Computed values

compound  space group  case  experimental value  method  remark  result
NiCoSi4  R-3m  (11-20) slab, 3.8 Å slab  -  DFT (PBEsol)  -  surface energy per unit area 1.73 J m-2
L12 PdFe3  -  (111) slab, 8.6 Å slab  -  DFT (PBE)  -  mean density of states in a window of roughly ±0.2 eV centred on EF 1.210 states/eV per atom; spin polarization near the Fermi level -78.49 %; largest on-site spin moment 2.905 μB
zinc-blende BeSe  F-43m  neutral H interstitial, 54-atom cell, Se-rich  -  revPBE+D3(BJ)  doubtful: it includes the strain energy of another functional's geometry  formation energy 2.56 eV
PdNi2  P-3m1  neutral Pd vacancy, 27-atom cell  -  DFT (PBEsol)  -  average displacement of first-nearest-neighbor atoms away from the defect site -0.043 Å; largest atomic shift in the host crystal 0.061 Å
delafossite GaCuO2  R-3m  -  GaCuO2 (Pna21): band gap 1.47 eV (powder, diffuse reflectance absorption edge)  r2SCAN meta-GGA  -  computed min. direct gap 2.193 eV
NbMo5  Cmmm  (010) surface, 6.7 Å film  -  PET-MAD-S 1.6 (machine-learned potential)  -  surface energy per unit area 2.86 J m-2
SnPtS3Se  P3m1  Bi substituting for Se, under -0.8% of biaxial strain in the (0001) plane (on the ordered crystal's own axes), 1 in 4  -  r2SCAN+D3(BJ)  -  computed HOMO-LUMO gap 0.000 eV
Pb3SnTe4  R3m  substitutional Bi on the Sn site, 1 in every 4 substituted  -  optB88-vdW  doubtful: it includes the strain energy of another functional's geometry  energy of substitution 0.65 eV
LiNbO3-type TaLiO3  -  (11-20) slab, 7.7 Å slab  bulk TaLiO3 (R3c): optical gap 4.64 eV (single crystal, optical absorption)  PBE0@PBE  -  computed bandgap 5.64 eV
GeSc2Te4  -  2D sheet  -  DFT-LDA  -  EA 4.77 eV
TiCoCuAl  Pmm2  (110) surface, 6.5 Å film  -  r2SCAN meta-GGA  -  mean density of states in a window of roughly ±0.2 eV centred on EF 0.836 states/eV per atom
Mo3TiN4  P-6m2  neutral N vacancy defect (next to 3 Mo and 3 Ti), 32 atoms per supercell  -  rSCAN  -  mean density of states in a window of roughly ±0.4 eV centred on EF 0.450 states/eV per atom
Mg5ZnO6  C2/m  N substituting for O (next to 5 Mg and 1 Zn), 16.7% N  -  LAK  -  net spin magnetic moment per cell 1 μB; largest on-site spin moment 0.560 μB
MoSSe  P6_3mc  2D sheet, 5L  -  PBE+D3(BJ)  -  avg. NN distance rNN 2.445 Å; out-of-plane distance between the outermost atoms 28.10 Å; mean layer spacing 6.214 Å
α-WO3  P4/nmm  neutral W self-interstitial, 32 atoms per supercell  -  DFT (PBEsol)  doubtful: the moment doesn't fit the electron count, so bands are partly filled on this k-mesh  net spin magnetic moment per cell 2.816 μB; largest on-site spin moment 1.899 μB
In2Ga2Al3Sb7  Cm  neutral Ga-on-In antisite (site 1 of 2), 42-atom cell  -  r2SCAN+D4  -  computed largest Eg near the Fermi energy 0.406 eV; computed HOMO-LUMO gap 0.406 eV
Ge2SSe  Cm  neutral Ge self-interstitial, 36 atoms per supercell  -  DFT (PBEsol)  -  computed HOMO-LUMO gap 0.000 eV
HfSnGeSiO8  P2  -  -  SevenNet-0 (machine-learned potential)  -  shear modulus (VRH average) 90.65 GPa; Young's modulus E in the Hill approximation 237.9 GPa; highest zone-center phonon frequency of the computed cell 765.1 cm⁻¹; Voigt-Reuss-Hill Poisson ratio ν_VRH 0.312; longitudinal wave velocity of the polycrystalline aggregate 6.917 km/s; transverse elastic wave velocity in the polycrystal 3.615 km/s
L10 MnGa  P4/mmm  (110) surface, 15.1 Å film  -  DFT-LDA  -  total magnetic moment per atom 1.36 Bohr magnetons per atom
W3TaSe4Te4  P3m1  substitutional Br on the Te site (site 2 of 4), 1 in every 12 substituted  -  r2SCAN+rVV10  -  energy of substitution 0.61 eV
ZrHfO4  -  (001)-oriented slab, ~8 Å slab cut parallel to {101} of the tetragonal parent structure, with S occupying the outermost O sites  -  HSE06@PBE  -  EA 4.22 eV
Al8TiTa  P2/m  (110) slab, 5.1 Å slab  -  r2SCAN meta-GGA  doubtful: it includes the strain energy of another functional's geometry  surface energy per unit area 1.32 J m-2
cubic RbBH4  F-43m  (001) slab, 13.9 Å slab  -  r2SCAN meta-GGA  doubtful: it includes the strain energy of another functional's geometry  surface energy per unit area 0.12 J m-2
rutile MnF2  P4_2/mnm  substitutional Ni on the Mn site, 1 in every 8 substituted  -  DFT (PBE)  -  net spin magnetic moment per cell 3 μB; largest on-site spin moment 4.886 μB
BiTeCl  P6_3mc  neutral Cl self-interstitial, +1.6% biaxial strain in the (0001) plane of the ordered structure, 24-atom supercell  -  PBE+D4  doubtful: the moment doesn't fit the electron count, so bands are partly filled on this k-mesh  net spin magnetic moment per cell 0.553 μB; largest on-site spin moment 0.139 μB
Mo2W3Nb2  C2/m  (100) slab, 4.9 Å slab  -  r2SCAN meta-GGA  -  work function φ 3.92 eV
4H hexagonal Ag  -  (0001) slab, 16.7 Å slab  Ag (Fm-3m): mean surface energy 1.14 J/m² (crystal-vapour)  SCC-DFTB (tight binding)  -  surface energy per unit area 1.07 J m-2
In3PAs2  I-4m2  (100) surface, 8.5 Å film  -  PBEsol+D3(BJ)  -  EA 4.08 eV
HfSSe  P3m1  neutral S-on-Se antisite defect, referenced to the elemental phases, 27 atoms per supercell, biaxial ε∥ = +1% in (0001)  -  PET-MAD-S 1.6+D3(BJ) (machine-learned potential)  -  formation energy -0.53 eV
V2NbB3  I4/mmm  -  -  r2SCAN meta-GGA  doubtful: it includes the strain energy of another functional's geometry  formation energy -0.47 eV atom⁻¹
AlFe6AsN2  I-42m  (100) slab, 7.8 Å slab  -  DFT (PBE)  -  work function φ 4.18 eV
W2S3Se  Pm  2D sheet, number of layers: 1  -  HSE06@PBE  doubtful  EA 3.14 eV